zinc-blende gallium mononitride in F-43m, (110) facet, film thickness 6.4 Å
functional: vdW-DF
EA: 4.25 eV
expt.: GaN (P63mc): electron affinity 4.1 eV

tungsten monophosphide (WP) in P-6m2, (11-20) facet, film thickness 6.4 Å
functional: PBE
remark: doubtful: it includes the strain energy of another functional's geometry
surface energy: 2.38 J m-2

monoclinic cobalt monogermanide
functional: LDA
near-Fermi-level density of states (DOS, window half-width ≈ 0.2 eV): 0.528 states/eV per atom

CsCl-type potassium bromide, substitutional Te impurity at the Br site, 1-in-16 replacement
functional: MACE-MPA-0+D3(BJ) (machine-learned potential)
ΔE_sub: 3.52 eV

titanium(IV) oxide (TiO2) in P6222, neutral O self-interstitial, 27-atom supercell, O-rich conditions
functional: PBEsol
energy of formation: 0.92 eV

Ga2NAs in R3m, (11-20) surface, 7.1 Å film
functional: PET-MAD-S 1.6 (machine-learned potential)
surface energy: 0.26 J m-2

rock-salt scandium monophosphide in Fm-3m, (110) facet, film thickness 11.3 Å
functional: PBE
work function φ: 4.19 eV

Al3PAs2 in Imm2, neutral Al vacancy (next to 3 As and 1 P), supercell size: 54 atoms
functional: LDA
remark: doubtful: the moment doesn't fit the electron count, so bands are partly filled on this k-mesh
total magnetization of the cell: 1.246 μ_B
highest spin magnetic moment among all atomic sites: 0.292 μ_B

Cd4Se3S in P-43m
functional: Stillinger-Weber (force field)
volume: 26.9 A^3/atom

TaMoSe4 in P-6m2
functional: rev-vdW-DF2
near-Fermi-level density of states (DOS, window half-width ≈ 0.4 eV): 0.367 states/eV per atom

HfTaSe4 in C2/m, 2D form, 4-layer stack
functional: PBE+D3(BJ)
cleaving energy: 0.57 J m-2

Fe3Co2Ni in Cmmm
functional: PBE
lattice constant a: 3.892 Å
lattice parameter b: 11.68 Å
lattice constant c: 3.029 Å
calculated density: 8.301 g/cc
average distance from each atom to its closest neighbor: 2.455 Å
shortest nearest-neighbor distance: 2.445 Å

SrSi2 in P4332, (001) surface, 4.9 Å film
functional: WC
calculated energy band gap: 0.00 eV
expt.: bulk SrSi2 (P4332): band gap 0.04 eV (polycrystal, electrical transport)

zirconium titanate (ZrTiO4) in Pmc21, neutral Ti on the Zr site, supercell size: 24 atoms
functional: PBEsol
calculated widest gap in the density of states around E_F: 2.708 eV
calculated E_gap (HOMO-LUMO): 2.708 eV
expt.: undoped ZrTiO4 (alloy, Pbcn): band gap 3.65 eV (diffuse reflectance at room temperature)

Ga2PAs in Cm, neutral As vacancy (site 2 of 2), vs. pure elements, 32 atoms/cell
functional: SevenNet-l3i5 (machine-learned potential)
energy of formation: 2.59 eV

CoCu2 in P-3m1
functional: PBEsol
lattice constant a: 2.482 Å
lattice constant c: 6.224 Å
calculated density: 9.301 g/cc
average distance from each atom to its closest neighbor: 2.482 Å
shortest nearest-neighbor distance: 2.482 Å

Ta2Nb4AsP5 in Cm, neutral Nb vacancy (site 4 of 4), 36-atom cell, from the pure elements
functional: optB86b-vdW
remark: doubtful: it includes the strain energy of another functional's geometry
energy of formation: 4.03 eV

Cu2GaAlO4 in P-3m1, neutral Ga vacancy, vs. pure elements, 32 atoms/cell
functional: RPBE
remark: doubtful: it includes the strain energy of another functional's geometry
energy of formation: 6.34 eV

CoPd5I2 in I4/mmm
functional: LDA
near-Fermi-level density of states (DOS, window half-width ≈ 0.2 eV): 1.404 states/eV per atom
near-E_F spin polarization: -55.05 %
highest spin magnetic moment among all atomic sites: 2.291 μ_B

zinc-blende indium monophosphide in F-43m, (110) facet, film thickness 6.3 Å
functional: PBE
ionisation energy: 5.23 eV
expt.: ionisation energy 5.77 eV (single crystal, (110) face, 1x1 surface)

WMoTe4 in Cm
functional: HSE06
calculated energy band gap: 1.12 eV

TiSSe in P63mc, 2D form, 5-layer stack
functional: PBE+D3(BJ)
cleaving energy: 0.50 J m-2

Zn5S4Se in R3m
functional: SevenNet-l3i5+D3(BJ) (machine-learned potential)
G_H: 27.45 GPa
E_Hill: 73.28 GPa
C11: 113.2 GPa
C12: 60.10 GPa
C13: 47.30 GPa
C33: 128.7 GPa

ZnCdO2 in P-4m2
functional: PBE
calculated density: 6.036 g/cc
average distance from each atom to its closest neighbor: 2.064 Å
mean nearest-neighbour (NN) distance of zinc for a coordination number of 4: 2.014 Å
mean nearest-neighbour (NN) distance of cadmium for a coordination number of 4: 2.212 Å

titanium monosulphide (TiS) in P-6m2
functional: PBE
remark: doubtful
near-Fermi-level density of states (DOS, window half-width ≈ 0.2 eV): 0.189 states/eV per atom

Cd4TeSe3 in Pm-3m
functional: PET-OMat-S (machine-learned potential)
remark: doubtful: the cell and its end members may not have kept one structure
energy of mixing ΔE_mix (reference states: CdTe and CdSe, both in space group Fm-3m): 26.61 meV per atom

ReFe3 in P63/mmc, substitutional Ti impurity at the Re site, 16.7% Ti substitution
functional: PBE
lattice constant a: 5.083 Å
lattice constant c: 4.069 Å
average distance from the impurity site to the 12 nearest atoms: 2.559 Å
per-atom volume change ΔV/V_0: 0.530 %

MoSTe in R3m, 2D form, 1-layer slab
functional: r²SCAN+rVV10
remark: doubtful
EA: 4.95 eV

Mn2AlSb in P21, (001) facet, film thickness 14.8 Å
functional: r2SCAN
magnetization M: 1.53 μB/atom

AlSnN2Br in I-4m2
functional: PET-OMAD-S (machine-learned potential)
volume: 15.5 A^3/atom

body-centered cubic elemental potassium, (001) facet, film thickness 10.4 Å
functional: LDA
remark: doubtful
near-Fermi-level density of states (DOS, window half-width ≈ 0.2 eV): 0.829 states/eV per atom

ScIn2GaO6 in R3
functional: LDA
calculated density: 6.430 g/cc
average distance from each atom to its closest neighbor: 2.014 Å
lattice constant a: 5.288 Å
lattice constant c: 14.09 Å
mean nearest-neighbour (NN) distance of indium for a coordination number of 6: 2.175 Å
mean nearest-neighbour (NN) distance of gallium for a coordination number of 6: 2.007 Å